Ca2V(HPO4)2(PO4)·H2O (C2/c): theory against experiment

Volume: calculated: r2SCAN+U 10.59 Å³/atom | expt.: 10.66 Å³/atom (296 K, diffraction)